First-principles data

Cu2LaO4 [C2/c, No. 15] was studied in DFT-r2SCAN, where its dE_g/dP equals -6.0 meV/GPa, its calculated slope of Eg versus the natural logarithm of volume equals 0.91 eV, its calculated volume deformation potential of the minimum direct band gap equals 0.51 eV, its d ln M/d ln V equals 0.17 and its bulk modulus under hydrostatic loading equals 152 GPa.

MnCO3 [P2/c, No. 13] was studied in r2SCAN+U, where its modulus of elasticity in shear equals 34.8 GPa, its Young's modulus (Y) equals 94.4 GPa, its Poisson's ratio equals 0.35, its theoretical density equals 3.56 g/cm^3, its bulk modulus under hydrostatic loading equals 105 GPa and its elastic anisotropy index Aᵁ equals 1.9. In experiments on MnCO3 (R-3c), the bulk modulus is 108 GPa (compression equation of state). In experiments on MnCO3 (rhombohedral, R-3c), the density is 3.7 g/cm³ (single crystal).

Within DFT-r2SCAN, LaInSn6 [P4/mmm] is found to have an absorption cross section per unit volume of a small sphere in water from 400 to 700 nm of 8.4 μm²/μm³ and an absorption cross section per unit volume of a small sphere in water from 700 to 1350 nm of 2.0 μm²/μm³.

Within DFT-r2SCAN, Pt9Ti2Sb [P4/mmm, No. 123] is found to have an imaginary part of the interband dielectric function at 0.5 eV of 40, an imaginary part of the interband dielectric function at 0.75 eV of 39, an imaginary part of the interband dielectric function at 1 eV of 48, an imaginary part of the interband dielectric function at 1.25 eV of 36, an imaginary part of the interband dielectric function at 1.5 eV of 27 and an imaginary part of the interband dielectric function at 2 eV of 34.